With PBEsol, we obtain for InVO4 [Cmcm] (-1.6% uniaxial strain along [100]) (remark: without LO-TO splitting) a top optical phonon of 929 cm-1. Experiment gives unstrained InVO4 (Cmcm) a highest zone-centre phonon of 918 cm⁻¹ (Raman).

Calculations on orthorhombic Rb3CuI2 [Immm, no. 71] (biaxially strained by +0.5% in the (001) plane) with HSE06 yield a volume of 50.9 Å³/atom.

Calculations on rhombohedral SrMgInZn [R3m, no. 160] with PBEsol yield an elastic Debye temperature of 230.0 K.

Calculations on tetragonal NbZr2Zn3 [P4/mmm, no. 123] with PBEsol (remark: doubtful: two programs disagree under PBEsol) yield a Drude plasma energy (along c) of 2.870 eV and a resistivity times mean free path, ρλ (along c) of 22.19 10⁻¹⁶ Ω m².

With PBEsol, we obtain for alpha-diplatinum silicide (-2% uniaxial deformation along [001]) a density of states within about 0.2 eV of the Fermi level of 0.297 states/eV per atom, a mean Fermi velocity of 8.775 10⁵ m/s, a Drude plasma energy (mean over directions) of 6.983 eV, a Drude plasma energy (in the basal plane) of 6.028 eV, a Drude plasma energy (along c) of 8.581 eV and a resistivity times mean free path, ρλ (mean over directions) of 10.78 10⁻¹⁶ Ω m².

With r2SCAN, we obtain for tetragonal Al8NP7 [P-4m2, no. 115] a mean electron mass of 0.30 m_e.

With r2SCAN, we obtain for trigonal ordered Sn0.25Si0.75 [P3m1, no. 156] (remark: without LO-TO splitting) a top optical phonon of 476 cm-1.

Calculations on hexagonal HfV3B8 [P6/mmm, no. 191] with PBEsol yield an elastic constant C33 of 498.9 GPa, an elastic constant C44 of 252.6 GPa, a Poisson's ratio (Hill average) of 0.158, a longitudinal speed of sound in a polycrystal of 9.414 km/s, a transverse speed of sound in a polycrystal of 5.999 km/s and an elastic Debye temperature of 974.7 K.

Calculations on cubic BaSrFe2C6 [Fm-3m, no. 225] (fixed BaSrFe2O6 cell) with WC yield a density of states within about 0.2 eV of the Fermi level of 0.887 states/eV per atom, a spin polarisation near the Fermi level of 27.30 % and a largest spin moment on one atom of 0.798 μB.

With HSE06, we obtain for monoclinic potassium nitrite [Cm, no. 8] a calculated smallest direct gap of 4.666 eV.

Calculations on orthorhombic Sr2MnO3 [Immm, no. 71] with r2SCAN yield a net moment of 0.57 μB/atom.

Calculations on zinc-blende aluminum nitride (-0.5% uniaxial deformation along [111]) with MEAM (force field) yield an energy relative to the unstrained cell of 0.210 meV/atom and a uniaxial stress, positive in tension of -1.292 GPa.